PbHfO3 (R-3, no. 148), (11-20) slab, film thickness 8.5 Å | rev-vdW-DF2 (remark: doubtful: it includes the strain energy of another functional's geometry) | surface energy σ 0.95 J/m^2
ordered Mg0.25Zn0.75O (I4/mmm, no. 139), (100) slab, film thickness 6.4 Å | r2SCAN+D4 | ionisation energy 4.88 eV
SrNi4O8 (R-3m, no. 166), substitutional Ir on the Ni site (site 1 of 2), sublattice concentration 1/8 | r²SCAN | D(E) averaged from about 0.4 eV below to about 0.4 eV above E_F 0.436 states/eV per atom | spin polarisation near the Fermi level 48.51 % | total magnetization of the cell 2.806 μ_B | maximum spin magnetic moment on a single atom 1.622 μ_B
orthorhombic FeB4, substitutional Cu on the Fe site, sublattice concentration 1/8 | HSE | substitution energy 2.48 eV
TiTaIr2Co4 (Pmm2, no. 25), neutral antisite Ta on the Ti sublattice, 32-atom host supercell | rev-vdW-DF2 | D(E) averaged from about 0.4 eV below to about 0.4 eV above E_F 0.988 states/eV per atom
ordered Ge0.6Si0.4 (C2/c, no. 15), substitutional Ga on the Ge site (site 1 of 3), sublattice concentration 1/18 | HSE (remark: doubtful: it includes the strain energy of another functional's geometry) | substitution energy 0.66 eV
Hf3RhPd2Al3 (P-62m, no. 189), (10-10) slab, film thickness 18.6 Å | HSE | theoretical energy gap 0.00 eV
CdBiS2Cl (C2/m) | HSE | theoretical energy gap 2.61 eV
BaPtSn3 (I4mm, no. 107), substitutional Ga on the Sn site (8-fold site), sublattice concentration 1/15 | r2SCAN+SOC | D(E) averaged from about 0.4 eV below to about 0.4 eV above E_F 0.332 states/eV per atom
Hf4InC2Sb (P-6m2), (11-20) surface, 8.3 Å film | GGA-PBEsol | work function Φ 3.73 eV
Zr4PtIn2Ga (I4/mmm, no. 139) | r²SCAN | formation energy per atom -0.60 eV/atom
CdS (R3m), neutral S vacancy (site 2 of 4), 32-atom cell, Cd-rich | LDA | formation enthalpy 1.70 eV
ZrTi2Te6 (P-31m, no. 162) | rev-vdW-DF2 | formation energy per atom -0.77 eV/atom
SrHfO3 (Pnma, no. 62), substitutional S on the O site (site 1 of 2), sublattice concentration 1/24 | HSEsol | theoretical largest spacing between adjacent energy levels near the Fermi level 5.029 eV | theoretical E_LUMO − E_HOMO 5.029 eV; vs experiment: SrHfO3 (Pnma): band gap 6.1 eV (film, spectroscopic ellipsometry)
Sn2HgBi2 (P-1, no. 2), (001) slab, film thickness 11.5 Å | GGA-PBEsol | average nearest-neighbour interatomic distance 3.005 Å | slab thickness d between the centres of the outermost atoms 10.17 Å | shortest interatomic distance 2.936 Å
ZrS2Br2 (P-1, no. 2), isolated sheet, thickness of 4 layers | rev-vdW-DF2 (remark: doubtful: the cell may not be fully relaxed) | ionisation energy 6.21 eV
NaAg2Bi3ZrS8 (C2/m, no. 12) | B1WC | theoretical energy gap 1.59 eV
Mo4S5Se2Te (Pm, no. 6), isolated sheet, thickness of 3 layers | r2SCAN+D3(BJ)-ATM+SOC (remark: doubtful) | CBM depth below vacuum 3.89 eV
Na4GaI5 (C2/m, no. 12), (010) slab, film thickness 9.1 Å | vdW-DF2 | ionisation energy 5.37 eV
CaMgTaN3 (P21/m, no. 11), (001) slab, film thickness 7.7 Å | r²SCAN | surface energy σ 1.85 J/m^2
TaNb2W2Mo, film with its surfaces parallel to the (100) planes, about 10 Å thick, orientation given in the ordered crystal's axes, with aluminum in place of the outermost molybdenum | GGA-PBEsol | D(E) averaged from about 0.2 eV below to about 0.2 eV above E_F 0.966 states/eV per atom
fcc Ni, substitutional Nb atom, sublattice concentration 1/27 | HSE (remark: doubtful: it includes the strain energy of another functional's geometry) | substitution energy -1.81 eV
Ni4CuAg2 (Cmcm) | MACE-MPA-0 (machine-learned potential) | atomic volume 13.1 Å^3/atom
Be17Zr2 (R-3m, no. 166) | optB88-vdW | D(E) averaged from about 0.4 eV below to about 0.4 eV above E_F 0.165 states/eV per atom